Task: estimate the PBEsol result for BeK2Rb2AsP (R3m) (-3% uniaxial strain along [11-20]) (remark: doubtful).
Answer: total (electronic + ionic) dielectric constant 8.4

Task: estimate the HSE06 result for Pd5Co (P-62m) (+1.5% biaxial strain in the (10-10) plane) (remark: doubtful: the cells may be in different spin or electronic states, so their differences needn't come from the stated change).
Answer: mean atomic volume 15.0 A^3/atom

Q: What does r²SCAN give for Cu2CaSiS4 (I-42m)?
A: The theoretical density is 3.428 g/cm3, the mean nearest-neighbour (NN) spacing is 2.257 Å, the unit-cell parameter a is 5.875 Å, the lattice parameter c is 9.079 Å and the average Ca-site bond length (4 nearest neighbors) is 2.745 Å.

Q: What does PBEsol give for Mn3Sn2Al (Cmmm) (remark: not the ground state)?
A: The density of states within about 0.2 eV of the Fermi energy is 0.761 states/eV per atom, the G_Hill is 48.21 GPa, the Hill Young's modulus EH is 125.8 GPa, the maximum local spin moment is 2.405 μB, the Poisson's ratio (Hill) is 0.304 and the longitudinal acoustic velocity (polycrystalline average) is 4.660 km s⁻¹.

Task: estimate the OFR2 result for Ga2In (R-3m).
Answer: formation enthalpy 0.09 eV atom⁻¹

Task: estimate the PBEsol result for Nb2TaSi6 (C222) (remark: without LO-TO splitting).
Answer: maximum zone-center phonon frequency (no LO-TO splitting) 402 cm-1

Q: What does optB86b-vdW give for ZnRuCa (Imma)?
A: The calculated band gap Eg is 0.00 eV.

Task: estimate the PBEsol result for LaCaAsS (R3m).
Answer: C13 40.37 GPa, C33 90.00 GPa, C44 44.19 GPa, Poisson's ratio (Hill) 0.244, longitudinal acoustic velocity (polycrystalline average) 4.897 km s⁻¹ and transverse acoustic velocity vT in polycrystalline form 2.849 km s⁻¹

Task: estimate the RPA@r²SCAN result for WV4Zr (F-43m).
Answer: formation enthalpy 0.00 eV atom⁻¹

Q: What does r²SCAN give for K2NiF4-type Rb2MgF4 (I4/mmm) (+2% uniaxial strain along [100])?
A: The mean atomic volume is 16.3 A^3/atom.

Task: estimate the r²SCAN result for SnCuPdLu (F-43m) (remark: without LO-TO splitting).
Answer: maximum zone-center phonon frequency (no LO-TO splitting) 141 cm-1

Task: estimate the HSE06 result for GaSc4N5 (Immm).
Answer: formation enthalpy -1.66 eV atom⁻¹

Task: estimate the r²SCAN result for CsSbTeO6 (P312).
Answer: theoretical density 4.841 g/cm3, mean nearest-neighbour (NN) spacing 2.076 Å, unit-cell parameter a 5.261 Å, lattice parameter c 6.843 Å and average Sb-site bond length (6 nearest neighbors) 2.001 Å

Q: What does OFR2 give for AgBa2LiAs2 (P-6m2)?
A: The calculated band gap Eg is 0.66 eV.

Task: estimate the MACE-MPA-0 (machine-learned potential) result for CdZn4S3Se2 (R3m).
Answer: C44 20.88 GPa, Poisson's ratio (Hill) 0.315, longitudinal acoustic velocity (polycrystalline average) 4.488 km s⁻¹, transverse acoustic velocity vT in polycrystalline form 2.331 km s⁻¹ and elastic Debye temperature θD 273.8 K

Q: What does PET-OMat-S (machine-learned potential) give for AgCuIn2Te4 (I-42m)?
A: The bulk modulus B0 is 40 GPa.

Task: estimate the LDA result for palladium dioxide (P-3m1) (remark: doubtful: it relaxed to a cell whose proportions differ from the given one's by over 8%).
Answer: total (electronic + ionic) dielectric constant 14.3

Q: What does PET-MAD-S 1.6 (machine-learned potential) give for CaCu2InS4 (I-42m)?
A: The lowest optical phonon frequency at Γ (imaginary shown as negative) is 73.18 cm-1.

Q: What does SevenNet-0 (machine-learned potential) give for TiNbSi2As2 (P4mm)?
A: The bulk modulus B0 is 135 GPa.

Task: estimate the MACE-MPA-0 (machine-learned potential) result for NbRuPdCu (Pmmm).
Answer: bulk modulus B0 230 GPa

Q: What does r²SCAN give for VNa2KO4 (I-42m) (at 2.5 GPa)?
A: The lowest optical phonon frequency at Γ (imaginary shown as negative) is 146.4 cm-1, the orientationally averaged electronic relative permittivity εr,∞ is 2.777, the direction-averaged n(0) is 1.667 and the ne − no is 0.007.

Task: estimate the PBEsol result for BaTiNb2O8 (C2/m).
Answer: total (electronic + ionic) dielectric constant 18.7

Q: What does GFN1-xTB (tight binding) give for GaAl2BAs4 (P3m1)?
A: The mean atomic volume is 20.0 A^3/atom.

Task: estimate the EAM (force field) result for AlW3Mo4 (Pmmm).
Answer: bulk modulus B0 236 GPa

Task: estimate the LDA result for Nb2PtPd (P4/mmm) (remark: doubtful).
Answer: ⟨vF⟩ 5.240 10⁵ m/s

Q: What does HSE12 give for Zn2Mg3O5 (I4/mmm)?
A: The calculated direct gap Eg,dir is 5.369 eV.

Task: estimate the PET-OMAD-S (machine-learned potential) result for Ga4As3P (P-43m).
Answer: GaP–GaAs mixing energy (F-43m endmembers as reference) 4.363 meV/atom

Q: What does r²SCAN give for cubic Na3SbSe4 (I-43m)?
A: The mean atomic volume is 26.2 A^3/atom.
Experimentally, it has a volume of 26.38 Å³/atom (diffraction).

Q: What does PET-OMat-S (machine-learned potential) give for GaIn2P3 (I-4m2) (at 1 GPa)?
A: The orientation-averaged phonon thermal conductivity at 300 K is 38.98 W m⁻¹ K⁻¹, the κL (⊥ c, 300 K) is 42.86 W m⁻¹ K⁻¹ and the lattice thermal conductivity (κxx + κyy + κzz)/3 at 300 K with one isotope per element is 39.83 W m⁻¹ K⁻¹.

Q: What does CHGNet 0.3.0 (machine-learned potential) give for Hg2Cu4SiGeS8 (Pm)?
A: The mean atomic volume is 20.0 A^3/atom.

Task: estimate the PBEsol result for YCsS2 (P63/mmc) (remark: without LO-TO splitting).
Answer: maximum zone-center phonon frequency (no LO-TO splitting) 304 cm-1

Q: What does HSE06 give for Ni2PdMn (P4/mmm) (remark: doubtful: it relaxed to a cell whose proportions differ from the given one's by over 8%; without LO-TO splitting)?
A: The maximum zone-center phonon frequency (no LO-TO splitting) is 253 cm-1.